InSc₂La₃N₆ (P3m1)
functional: DFT (PBE)
V/N: 15.2 Å³/atom

Mo₃NbC₂N₂ (P3m1)
functional: DFT (PBEsol)
V/N: 10.3 Å³/atom

RuW (P4/mmm)
functional: DFT (r2SCAN)
V/N: 14.7 Å³/atom

TiSnPb₂O₆ (I4mm)
functional: DFT (PBE)
V/N: 14.9 Å³/atom

W₂NbTaS₄Se₄ (P-6m2)
functional: r²SCAN+rVV10
V/N: 20.1 Å³/atom

In₂Pt₁₀CS (Pmmm), at 3 GPa
functional: DFT (PBE)
V/N: 15.5 Å³/atom

Bi₃In₅ (I4/mcm)
functional: DFT (r2SCAN)
V/N: 28.9 Å³/atom

Ni₃Pt₂CoFe₂ (Pmm2)
functional: EAM (force field)
V/N: 11.7 Å³/atom

Bi₄P₂Te₅Se (P3m1)
functional: MACE-MPA-0 (machine-learned potential)
V/N: 32.3 Å³/atom

Mo₂WTa₂ (I4mm), (001) in-plane biaxial strain of +1.5%
functional: EAM (force field)
V/N: 16.8 Å³/atom

gamma-germanium nitride
functional: DFT (LDA)
V/N: 9.8 Å³/atom

BaCaTi2O6 (Amm2)
functional: DFT (PBEsol)
V/N: 12.1 Å³/atom

Ga₄Cu₈MnSr (I4/mcm)
functional: DFT (PBE)
V/N: 15.2 Å³/atom

Mo₂NbZr (P2/m)
functional: DFT (PBEsol)
V/N: 17.1 Å³/atom

InGaAlSb3 (P3m1), +2.4% uniaxial strain along [11-20]
functional: DFT (PBEsol)
V/N: 31.2 Å³/atom

CsSrF3 (Pm-3m)
functional: WC
V/N: 21.3 Å³/atom

Cs4SnTeS3 (Cc)
functional: DFT (PBEsol)
V/N: 39.8 Å³/atom

LiNaAsPN₄ (I-4), +0.75% [001] uniaxial strain
functional: PET-OMAD-S (machine-learned potential)
V/N: 11.1 Å³/atom

ordered GaSe₀.₅S₀.₅ (P-6m2)
functional: SevenNet-0+D3(BJ) (machine-learned potential)
V/N: 22.9 Å³/atom

Rh (rhodium)
functional: DFT (PBE)
V/N: 14.1 Å³/atom
experimental value: volume = 13.75 Å³/atom (diffraction)

NbTi2O6 (C222)
functional: DFT (PBE)
V/N: 21.6 Å³/atom

monoclinic sodium hydroxide, (001) in-plane biaxial strain of -1%
functional: PET-MAD-S 1.6 (machine-learned potential)
V/N: 10.0 Å³/atom
experimental value: unstrained NaOH (P21/m): volume = 10.98 Å³/atom (diffraction)

raspite (lead tungstate) (P2₁/c)
functional: DFT (PBE)
V/N: 15.8 Å³/atom
experimental value: volume = 14.89 Å³/atom (diffraction)

MoCr₃O₁₂ (I4mm), at 6 GPa
functional: DFT (PBEsol)
remark: doubtful
V/N: 12.2 Å³/atom